{"compound": "Al(CH3)2ClI adsorbed on Al/Cu-terminated θ-CuAl2(101)", "method": "rev-vdW-DF2", "remark": "this method missed its lab check", "formation energy with Al(s), CH4(g), HCl(g), HI(g) and H2(g) as reference species [eV]": -2.35}
{"compound": "Al3Sc", "space_group": "Pm-3m", "system": "L1_2 structure, held at constant pressure p = 8 GPa", "observed": "Al3Sc (L12 ordered cubic, Pm-3m) at ambient pressure: a = 4.103 Å (300 K)", "method": "GGA-PBEsol", "cell length a [Å]": 3.973}
{"compound": "RhSi", "space_group": "P213", "system": "carbon displaced off-center from the silicon lattice site", "method": "RPBE", "remark": "not checked against measurements", "ΔEf relative to the most stable C site (Si-rich limit set by E_f = 0 for a native defect) [eV]": 1.65}
{"compound": "a-Ga-Zn-O (cation ratio Ga:Zn = 1:5)", "system": "O atom (bonded to 1 Ga and 3 Zn; 3.36 Å from the defect) at an O vacancy with one H 2.3 Å away (charge -1; as H on metal; the missing O was bonded to 1 Ga and 3 Zn; the metals nearest to the vacant site are Zn at 1.3 Å, Ga at 1.5 Å, Zn at 2.0 Å, Zn at 2.4 Å and Zn at 3.5 Å)", "method": "LAK on r2SCAN geometries", "remark": "such values missed their lab check; a learned potential made the glass; metals trap two of the electrons, and in HSE06 such forms are almost never as stable as charge +1", "¹⁷O quadrupolar coupling constant C_Q [MHz]": 2.15}
{"compound": "Si dangling bond (three O back bonds) near the SiO2/Si(001) interface (model 4)", "system": "3.8 Å into the amorphous SiO2 from interface 1, total charge +1, reaction: Si-H + H on an anion → bare Si + H2", "method": "HSE06 + transition-state theory with a kT/h prefactor", "remark": "one path at one site in one model; the bonds that change differ from those named; this method missed its lab check", "log10(k_reverse [s⁻¹]) at 125 °C, incl. ZPE": 2.0, "log10(k_reverse [s⁻¹]) at 400 °C, incl. ZPE": 6.7}
{"compound": "amorphous In-Ga-Zn oxide (In:Ga:Zn = 3:1:1)", "system": "In atom (with a share of the trapped electrons; neighbours O at 2.10, 2.16, 2.21, 2.32 and 2.43 Å; nearest metal In at 2.93 Å; 2.58 Å from the defect) at interstitial H (charge -1; as a hydroxyl; nearest metals Ga at 2.5 Å, In at 2.6 Å, In at 2.6 Å, Ga at 2.6 Å and In at 3.1 Å)", "method": "LAK on r2SCAN geometries", "remark": "such values missed their lab check, which had only other elements; a learned potential made the glass; metals trap two of the electrons, and in HSE06 such forms are almost never as stable as charge +1", "¹¹⁵In nuclear quadrupole coupling constant (C_Q) [MHz]": 250, "quadrupolar asymmetry parameter ηQ": 0.56}
{"compound": "P on Si's site near the interface of SiO2 on the polar faces of 4H-SiC", "system": "0.8 Å into the 4H-SiC from interface 1, the Si face, (0001), of 4H-SiC against SiO2", "method": "TASK", "remark": "one site in one model; shallow levels aren't counted", "most stable defect charge state at the valence-band edge of 4H-SiC [e]": 1, "equilibrium charge state at EF = EC in 4H-SiC [e]": -1}
{"compound": "MoN", "space_group": "Pnma", "system": "Hf incorporated on the Mo sublattice", "method": "r²SCAN", "q_Bader(Hf) [e]": 2.07, "μ(Hf) [Bohr magnetons]": 0, "relaxation volume [Å³]": 2.8, "nearest Hf–N separation [Å]": 2.18, "nearest Hf–Mo separation [Å]": 2.77}